## Mo2Se3Te (P-3m1)
PET-OMat-S+D3(BJ) (machine-learned potential) results
bulk modulus: 52 GPa

## HfTiW4 intermetallic (F-43m), sheared by +4.5% between the [001] and [110] axes
PBE results
density of states within about 0.2 eV of the Fermi level: 0.432 states/eV per atom
energy relative to the unstrained cell: 11.71 meV/atom
shear stress: 4.689 GPa

## Ca3Cu2O4Cl2 (I4/mmm), +1% biaxial strain in the (001) plane, other dimensions held
PBE results
remark: doubtful
density of states within about 0.4 eV of the Fermi level: 0.154 states/eV per atom

## BaSi2 (barium silicide) (P6/mmm)
PBEsol results
density of states within about 0.2 eV of the Fermi level: 0.580 states/eV per atom

## CuLaSbCl (R3m)
PBE results
energy of formation: -0.68 eV per atom

## AlSb (aluminium antimonide), free-standing 2D crystal, uniaxial strain of +1.5% in the sheet plane, transverse to the shortest primitive vector
PBEsol results
remark: without LO-TO splitting
top optical phonon: 314 cm⁻¹

## Hf2ZrTiS8 (I-42m)
RPBE results
remark: doubtful: it includes the strain energy of another functional's geometry
energy of formation: -1.15 eV per atom

## WCrSe6 (P4/mmm)
PBEsol results
energy of formation: 0.27 eV per atom

## TaWS4, sheet
PBE results
work function: 5.84 eV

## Hg5Se2Te3 (R3m), (001)-plane biaxial strain: +1%
Stillinger-Weber (force field) results
remark: without LO-TO splitting
top optical phonon: 202 cm⁻¹

## simple cubic arsenic
r2SCAN+D3(BJ) results
density of states within about 0.2 eV of the Fermi level: 0.394 states/eV per atom
mean Fermi velocity: 16.45 10⁵ m/s

## PbSrAsBr (Pmm2), 1.5 GPa
PBE+D3(BJ) results
hole mass (harmonic mean over directions): 0.810 m_e

## rubidium niobium selenide (Rb3NbSe4) (I-42m)
PET-OMat-S (machine-learned potential) results
volume: 46.9 Å³ per atom

## TiAgAl2 intermetallic (P4/mmm)
PET-OMat-S (machine-learned potential) results
bulk modulus: 105 GPa

## Ni4GeSi3 (Pm), +1% uniaxial deformation along [100]
PBE results
density of states within about 0.2 eV of the Fermi level: 0.306 states/eV per atom
energy relative to the unstrained cell: 0.692 meV/atom
uniaxial stress, positive in tension: 1.873 GPa

## ZrS2 (Pca21)
r2SCAN results
calculated band gap: 1.26 eV
lab value: ZrS2 (C6, P-3m1): band gap = 1.68 eV (indirect)

## NaLaTi2O6 (Fm-3m), at 12 GPa
PET-MAD-S 1.6 (machine-learned potential) results
volume: 10.9 Å³ per atom

## In3PAsSb (Imm2)
MACE-MPA-0 (machine-learned potential) results
elastic Debye temperature: 212.3 K

## BaSrMg4Bi4 intermetallic (P-3m1)
GLLB-SC results
hole mass (harmonic mean over directions): 0.160 m_e

## Al2NP (R3m), (0001)-plane biaxial strain: +3%
MACE-MPA-0 (machine-learned potential) results
energy relative to the unstrained cell: 18.17 meV/atom
mean in-plane stress, positive in tension: 6.172 GPa

## TiSi4C5 (R3m)
GFN1-xTB (tight binding) results
mean electron mass: 1.72 electron masses

## WMoNb2Ta2N6 (P-6)
PET-OMat-S (machine-learned potential) results
energy of formation: -0.80 eV per atom

## MnFeCo3Ni3 intermetallic (Pmm2)
PBEsol results
remark: doubtful
net moment: 1.31 μB per atom

## CsCl-type ruthenium monoaluminide
r2SCAN results
volume: 13.3 Å³ per atom
lab value: volume = 13.39 Å³/atom (diffraction)

## potassium titanium molybdenum oxide (K2TiMoO6) (Amm2)
r2SCAN results
calculated smallest direct gap: 1.908 eV

## YTaO4 (P-4m2), at 16 GPa
GW (G0W0 from PBE) results
calculated smallest direct gap: 4.159 eV
lab value: YTaO4 (C2/c) at ambient pressure: band gap = 5.0 eV (transmittance)

## Ga3PO7 (R3m), (0001)-plane biaxial strain: +1%
HSE06@PBE results
calculated smallest direct gap: 4.739 eV

## tantalum niobium nitride (TaNbN2) (P-6m2), biaxially strained by +3% in the (0001) plane, cell otherwise fixed
PBE results
density of states within about 0.2 eV of the Fermi level: 0.225 states/eV per atom
mean Fermi velocity: 4.482 10⁵ m/s
energy relative to the unstrained cell: 45.95 meV/atom
mean in-plane stress, positive in tension: 21.31 GPa

## NbSF2 (P4/mmm), (001)-plane biaxial strain: -1.5%
revPBE results
remark: doubtful
energy relative to the unstrained cell: 7.577 meV/atom

## Sn4S7Se (Cm)
PET-OMat-S+D3(BJ) (machine-learned potential) results
volume: 23.1 Å³ per atom

## SnGe3Te4 (Pm), (001)-plane biaxial strain: +1%
rev-vdW-DF2 results
longest distance from Te to its first shell of neighbours: 3.362 Å
strain normal to the (001) plane: -0.317 %

## indium gallium phosphide (InGa2P3) (P3m1)
PBE results
calculated smallest direct gap: 0.781 eV